| Formula | Symmetry | System | expt. | Functional | Remark | Result |
|---|---|---|---|---|---|---|
| rock-salt ZnO | Fm-3m | neutral O vacancy, 32-atom cell | undoped ZnO (hexagonal, P63mc): band gap 3.3 eV | DD-PBE0 | - | calculated largest eigenvalue gap in the neighborhood of the Fermi level 2.518 eV; calculated gap between the highest occupied and lowest unoccupied levels 2.518 eV |
| rhombohedral RbScIn2Cl6 | R3 | V_In× (site 1 of 2), 30-atom cell | - | N12 | - | calculated largest eigenvalue gap in the neighborhood of the Fermi level 1.951 eV; calculated gap between the highest occupied and lowest unoccupied levels 0.064 eV |
| orthorhombic ordered Cd0.25Zn0.75O | Pmn2_1 | Ag_Cd, 1 in 4 | Cd0.25Zn0.75O (alloy, P63mc): band gap 2.46 eV (film, near-band-edge luminescence) | HSEsol | doubtful | calculated largest eigenvalue gap in the neighborhood of the Fermi level 1.063 eV |
| tetragonal ordered Rb0.5Li0.5Br | P4/nmm | Te_Br (6-fold site), 1 in 16 | - | HISS | doubtful: the cell's symmetry or starting geometry may have kept it from a lower structure | calculated largest eigenvalue gap in the neighborhood of the Fermi level 3.643 eV; calculated gap between the highest occupied and lowest unoccupied levels 0.000 eV |
| cubic AlN | F-43m | Zr_Al, 1 in 27 | undoped AlN (zincblende, F-43m): band gap 5.34 eV | hybrid DFT (HSE06) | - | calculated largest eigenvalue gap in the neighborhood of the Fermi level 4.297 eV; calculated gap between the highest occupied and lowest unoccupied levels 0.000 eV |
| 4H-ZnS | - | Sn_Zn (site 1 of 2), 25% Sn | undoped ZnS (4H, P63mc): band gap 3.85 eV | DFT (r2SCAN) | - | calculated largest eigenvalue gap in the neighborhood of the Fermi level 0.538 eV; calculated gap between the highest occupied and lowest unoccupied levels 0.538 eV |
| breathing pyrochlore CuInCr4S8 | - | - | - | r2SCAN+rVV10 | - | calculated largest eigenvalue gap in the neighborhood of the Fermi level 0.417 eV; calculated gap between the highest occupied and lowest unoccupied levels 0.417 eV |
| R-Nb2O5 | C2/m | - | Nb2O5 (orthorhombic, Pbam): band gap 3.5 eV | DSH | - | calculated largest eigenvalue gap in the neighborhood of the Fermi level 4.944 eV; calculated gap between the highest occupied and lowest unoccupied levels 4.944 eV |
| SrTeO3 | P21/c | - | - | SOGGA11 | - | calculated largest eigenvalue gap in the neighborhood of the Fermi level 4.185 eV; calculated gap between the highest occupied and lowest unoccupied levels 4.185 eV |
| rhombohedral Ag2B2MnO6 | R-3 | Al_B, 1 in 8 | - | DFT (PBEsol) | - | calculated largest eigenvalue gap in the neighborhood of the Fermi level 0.965 eV; calculated gap between the highest occupied and lowest unoccupied levels 0.965 eV |
| PbTi3O7 | P21/m | Li substituting for Pb, 1 in 4 | - | hybrid DFT (HSE06) | doubtful: a hybrid seldom loses a moment, so this one has probably kept a false state from its start | calculated largest eigenvalue gap in the neighborhood of the Fermi level 2.591 eV; calculated gap between the highest occupied and lowest unoccupied levels 0.000 eV; total spin magnetic moment of the cell 0.000 μ_B; highest spin moment of any atom 0.000 μ_B |
| TiMn2S6 | - | V_Mn× in a sheet, 27-atom cell | - | HISS | doubtful | calculated largest eigenvalue gap in the neighborhood of the Fermi level 0.524 eV; calculated gap between the highest occupied and lowest unoccupied levels 0.524 eV |